DFT results

- cubic MoSI (space group F-43m, no. 216): r2SCAN formation energy from the elements -0.73 eV/atom
- monoclinic Cr<sub>2</sub>GeS<sub>4</sub> (space group P2/m, no. 10): r2SCAN+rVV10 density ρ 3.96 g cm⁻³, cohesive energy (E<sub>coh</sub>) 4.18 eV/atom, DOS at E<sub>F</sub> 0.044 per eV per atom
- FeNi3B2 (space group Fmm2): r2SCAN density ρ 8.04 g cm⁻³, energy relative to the most stable decomposition products 49 meV atom⁻¹, cohesive energy (E<sub>coh</sub>) 5.40 eV/atom, DOS at E<sub>F</sub> 0.60 per eV per atom
- orthorhombic Pb<sub>5</sub>CuF<sub>12</sub> (lead copper fluoride) (space group Amm2, no. 38): r2SCAN largest atom-resolved magnetic moment 0.75 μB, saturation magnetisation μ_0M_s 0.00 T, min(E<sub>non</sub>-FM) − E<sub>FM</sub> -5 meV per magnetic atom
- cubic Au<sub>2</sub>TiAl intermetallic (space group Fm-3m, no. 225): the RPA on formation and cohesion (on PBEsol's orbitals) cohesive energy in the random-phase approximation 3.97 eV/atom
- tetragonal Re<sub>2</sub>OsRh<sub>2</sub>Al<sub>4</sub> intermetallic (space group I4/mmm, no. 139): r2SCAN bulk modulus B 241 GPa
- monoclinic K<sub>2</sub>BeO<sub>2</sub> (potassium beryllium oxide) (space group P2<sub>1</sub>/c, no. 14): r2SCAN formation energy from the elements -2.01 eV/atom
- Mn2Ni4InSn (space group P4mm): r2SCAN formation energy from the elements -0.14 eV/atom
- triclinic iron pyroborate (space group P-1, no. 2): r2SCAN largest atom-resolved magnetic moment 3.37 μB, saturation magnetisation μ_0M_s 0.00 T
- orthorhombic Cs<sub>2</sub>MgSe<sub>2</sub> (cesium magnesium selenide) (space group Ibam, no. 72): HSEsol volume 36.2 Å3/atom
- orthorhombic SrFe<sub>2</sub>N<sub>3</sub> (strontium iron nitride) (space group Cmc2<sub>1</sub>, no. 36), double counting: following, kelvin: 600: PBEsol+DMFT at 600 K, paramagnetic band gap of the paramagnetic state from DMFT 0.0 eV, DMFT long-time local moment along one axis in the paramagnetic state, maximum over sites 3.5 μB, highest DMFT-calculated instantaneous local moment along the quantization axis 3.68 μB
- Bi4SnTe7 (space group P-3m1): optB86b-vdW volume 34.2 Å3/atom
- rhombohedral Li<sub>3</sub>CuS<sub>2</sub> (lithium copper sulfide) (space group R3m, no. 160): HSE06 computed smallest direct gap 3.10 eV
- tetragonal diiron arsenide: PBE largest atom-resolved magnetic moment 2.23 μB, saturation magnetisation μ_0M_s 0.00 T, absolute spin polarisation at the Fermi level 0.0 %, min(E<sub>non</sub>-FM) − E<sub>FM</sub> -4 meV per magnetic atom [lab value: ordered moment 2.05 μB (Cu2Sb type, for Fe, site M(II))]
- orthorhombic Zn<sub>2</sub>SnON<sub>2</sub> (space group Cmc2<sub>1</sub>, no. 36): r2SCAN magnetic moment per atom 0.00 μB per atom
- hexagonal BaNbO<sub>3</sub> (barium niobium oxide) (space group P6<sub>3</sub>/mmc, no. 194): r2SCAN volume 14.6 Å3/atom [lab value: BaNbO3 (Pm-3m): volume 13.18 Å³/atom (diffraction)]
- trigonal KLu<sub>2</sub>AuO<sub>4</sub> (potassium lutetium gold oxide) (space group P-3m1, no. 164), gap: HSE06, wavelength: 589, thickness: 500: r2SCAN+rVV10 computed Kane energy at the minimum direct band gap 4.37 eV
- triclinic IBrCl<sub>2</sub> (space group P-1, no. 2): rev-vdW-DF2 formation energy from the elements -0.24 eV/atom
- monoclinic AgNiCo<sub>3</sub>O<sub>8</sub> (silver nickel cobalt oxide) (space group C2/m, no. 12): r2SCAN+U volume expansion upon Li insertion -2.7 %, V<sub>avg</sub> for Li intercalation 4.06 V, average binding energy of interstitial Li 4.06 eV/atom, lithium atoms accommodated per host formula unit 1, energy of the Li-filled structure relative to competing phases 91 meV atom⁻¹
- monoclinic K<sub>3</sub>Sc<sub>2</sub>GaO<sub>6</sub> (potassium scandium gallium oxide) (space group C2/m, no. 12): r2SCAN density ρ 3.93 g cm⁻³, energy relative to the most stable decomposition products 79 meV atom⁻¹, cohesive energy (E<sub>coh</sub>) 5.16 eV/atom
- Cs2PdI4Br2 (space group I4/mmm): r2SCAN density ρ 4.78 g cm⁻³, energy relative to the most stable decomposition products 10 meV atom⁻¹, cohesive energy (E<sub>coh</sub>) 2.48 eV/atom
- tetragonal LiAgO (lithium silver oxide) (space group I4/mmm, no. 139): r2SCAN computed bandgap energy 1.49 eV
- hexagonal cesium orthoborate (space group P6<sub>3</sub>/mmc, no. 194): PBE density ρ 4.30 g cm⁻³, energy relative to the most stable decomposition products 24 meV atom⁻¹, cohesive energy (E<sub>coh</sub>) 4.36 eV/atom
- fluorite-type LuH2 (space group Fm-3m): PBE density ρ 9.30 g cm⁻³, energy relative to the most stable decomposition products -25 meV atom⁻¹, cohesive energy (E<sub>coh</sub>) 3.56 eV/atom, DOS at E<sub>F</sub> 0.20 per eV per atom [lab value: density 9.22 g/cm³ (fluorite)]